Simulation summary

1. Hg5K2Se6 [P-4m2]: r2SCAN meta-GGA crystal density 6.10 g/cm^3, decomposition energy (negative if stable) 118 meV per atom, E_coh 1.93 eV atom⁻¹, density of states at the Fermi level 0.01 per eV per atom
2. Ga3GeSr [I4mm], wavelength: 800, thickness: 10: PBEsol, from the optical spectrum Drude plasma frequency 5.28 eV
3. BaSi2Zn2 [I4/mmm]: r2SCAN meta-GGA atomic volume 20 Å³ per atom
4. Bi4O13Re2 [P-1]: r2SCAN+rVV10 lowest zone-centre optical mode frequency 28 cm-1, highest Γ-point phonon frequency including LO–TO splitting 1010 cm-1, minimum eigenvalue of the static dielectric tensor 11.87
5. Po6SrTe2 [P4/nmm], wavelength: 350, thickness: 10: PBEsol, from the optical spectrum Drude plasma frequency 7.36 eV
6. CaN6 [Ccce]: r2SCAN meta-GGA ε(0) 9
7. Sr2Pd2Cd [Immm]: r2SCAN, from the optical spectrum Drude plasma frequency 4.67 eV
8. YbZn2 [Imma]: DFT (PBEsol) intrinsic resistivity at 300 K 22 μΩ cm
9. 1H-CaAlSi [P-6m2]: anisotropic Eliashberg theory in r2SCAN anisotropic Eliashberg Tc (r2SCAN) 5.7 K [observed: superconducting temperature 6.5 K (by susceptibility, resistivity and heat capacity, on a single crystal)]
10. AuO2Rh [P6_3/mmc]: r2SCAN meta-GGA calculated E_gap 0.7 eV
11. L12 Pt3Y: r2SCAN+rVV10 formation energy per atom -1.1 eV atom⁻¹ [observed: formation enthalpy -347.6 kJ/mol (direct synthesis calorimetry)]
12. alpha-BeCl2: r2SCAN+rVV10 calculated minimum direct energy gap 7.21 eV
13. S6SrTa2Ti [P-31m]: r2SCAN meta-GGA crystal density 5.10 g/cm^3, E_coh 5.53 eV atom⁻¹, density of states at the Fermi level 0.58 per eV per atom
14. AuBaSi [P2_13]: anisotropic Eliashberg theory in PBEsol anisotropic Eliashberg Tc 0.0 K
15. NaDyTi2O6 [Pmn21]: HSE06 hybrid DFT (remark: 4f levels left out) calculated E_gap 4.1 eV
16. GeNi2Sr [P6_3/mmc]: r2SCAN+rVV10 signed spin polarisation of the current (majority +, minority −) 0.0 %, square root of the Fermi-surface average of v_F² 6.10 10⁵ m/s, minimum plasma energy ħω_p over all directions 1.58 eV, electron mean free path–resistivity product λρ_0 11.1 10⁻¹⁶ Ω m², best-axis ρλ product 7.7 10⁻¹⁶ Ω m², ρλ along the worst axis 95.1 10⁻¹⁶ Ω m²
17. F11H5O5Si4 [P1]: r2SCAN+rVV10 formation energy per atom -2.7 eV atom⁻¹
18. NaLaW2O8 [I-4]: r2SCAN meta-GGA atomic volume 14 Å³ per atom
19. Ca2GaMgN3 [Cm]: r2SCAN meta-GGA (remark: without LO-TO splitting) highest-frequency Γ mode without LO–TO splitting 661 cm-1
20. KCaIrH6 [F-43m]: G0W0 from r2SCAN (with r2SCAN's spin-orbit coupling added) calculated direct QP gap (G₀W₀+SOC) 5.14 eV, calculated direct QP gap minus fundamental QP gap (G_0W_0, SOC included) 0.06 eV
21. NaYO2 [P63/mmc], carriers: electrons: a calculation of masses (PBEsol's bands fitted to HSE06's, without spin-orbit coupling) minimum vertical separation between the two lowest conduction bands near the CBM (HSE06) 1.33 eV
22. BaGaHSn [P3m1]: HSE06 hybrid DFT net spin moment 0.0 Bohr magnetons per atom
23. In2PbS4Zr2 [P-3m1]: r2SCAN+rVV10 calculated E_gap 0.0 eV
24. AuNa5Sb2 [R-3m]: r2SCAN+rVV10 net spin moment 0.0 Bohr magnetons per atom
25. BeLu2Zn [Fm-3m]: r2SCAN meta-GGA atomic volume 20 Å³ per atom
26. tetragonal BaCN2: r2SCAN+rVV10 pressure derivative of the average refractive index (dn/dP) 7.05 10⁻³ per GPa, maximum stress-optic coefficient 3.36 per TPa, highest AO figure of merit for longitudinal acoustic waves 3.00 10⁻¹⁵ s³/kg, maximum Brillouin figure of merit n⁷p²/(ρv) 140.5 10⁻⁹ m² s/kg
27. Br8CdTl2 [P-3]: rev-vdW-DF2 net spin moment 0.0 Bohr magnetons per atom
28. BrClH2Si2 [Pm]: optB86b-vdW crystal density 2.24 g/cm^3
29. Heusler Co2SiTi, treated as non-magnetic: r2SCAN meta-GGA formation energy per atom -0.5 eV atom⁻¹ [observed: Co2SiTi (Fm-3m): formation enthalpy -245.6 kJ/mol (powder, 298 K, high-temperature direct synthesis calorimetry)]
30. PdS [P42/mmc]: r2SCAN meta-GGA net spin moment 0.0 Bohr magnetons per atom
31. Au3Tm [Pmmn]: r2SCAN meta-GGA (remark: 4f moments left out) net spin moment 0.0 Bohr magnetons per atom
32. Cs2Mo3S3 [P-6m2]: r2SCAN+rVV10 net spin moment 0.0 Bohr magnetons per atom